According to r2SCANh, Mn2BiCl (P3m1) (at p = 6 GPa) has a magnetization M of 0.03 μ_B/atom.
According to DFT (PBE), Mn3Co6Ga2Sn (P-3m1) (remark: doubtful: the average over energy may be far from the value at the Fermi level itself, and can even change the other way) has an electron spin polarization in an energy window around EF of 11.52 %.
According to DFT (PBE), RuCoNi3Al5 (Amm2) (under uniaxial strain of +3% in the [010] direction, other dimensions fixed) has a density of states within about 0.2 eV of the Fermi energy of 0.474 states/eV per atom, an electron spin polarization in an energy window around EF of -7.24 %, a largest single-site spin moment (m_max) of 0.655 μ_B, a ΔE vs. the undeformed cell of 9.895 meV/atom and a stress along the uniaxial loading direction (positive for tension) of 8.450 GPa.
At the r2SCAN meta-GGA level, Cu5Sn (P-6m2) shows a density of states within about 0.2 eV of the Fermi energy of 0.313 states/eV per atom.
According to PET-OMat-S (machine-learned potential), RuNiGa2 (P4/mmm) (+1.5% shear strain between [100] and [001]) has a ΔE vs. the undeformed cell of 0.650 meV/atom and a shearing stress (τ) of 1.040 GPa.
At the DFT (PBE) level, LaTiTaO6 (Pna21) ((001) biaxial strain, ε = -2.25%) shows a conduction-band effective mass of 1.92 m₀.
According to r2SCAN+D3(BJ), WMoS4 (Cm) (-2.4% biaxial strain in the (100) plane) (remark: doubtful) has a conduction-band effective mass of 0.53 m₀.
Experimentally, MoS2 (P63/mmc) has a highest zone-centre phonon of 470 cm⁻¹ (300 K, infrared reflectivity). According to DFT-LDA, rhombohedral molybdenum disulfide (remark: without LO-TO splitting) has a highest optical phonon frequency at Γ of 471 cm^-1.
At the DFT (PBEsol) level, HfZrTi2N4 (Pmmm) ((100) biaxial strain, ε = +2.4%) shows a lattice parameter a of 3.062 Å, a b-axis lattice constant of 4.489 Å, a c-axis lattice parameter of 6.365 Å, a crystal density of 8.000 g/cm^3, a mean NN distance of 2.199 Å and a minimum first-shell distance around Hf of 2.183 Å.
At the MACE-MPA-0 (machine-learned potential) level, Sc3BBi (Pm-3m) shows a shear modulus (VRH average) of 50.08 GPa, an E_Hill of 119.6 GPa, a C11 of 135.6 GPa, a C12 of 29.99 GPa, a C44 of 48.34 GPa and a Poisson's ratio (Hill) of 0.194.
When unstrained TaVO5 (Pnma) is measured, the volume is 16.19 Å³/atom (diffraction). At the PET-OMat-S (machine-learned potential) level, TaVO5 (P21/m) (uniaxially strained by -3% along [100]) shows an atomic volume of 13.0 Å^3/atom.
At the MACE-MPA-0 (machine-learned potential) level, YSc2Al2N5 (R3m) shows a C44 of 122.5 GPa, a Poisson's ratio (Hill) of 0.245, a longitudinal wave velocity of the polycrystalline aggregate of 8.833 km s⁻¹, a shear sound speed (polycrystalline) of 5.130 km s⁻¹ and an elastic Debye temperature θD of 763.9 K.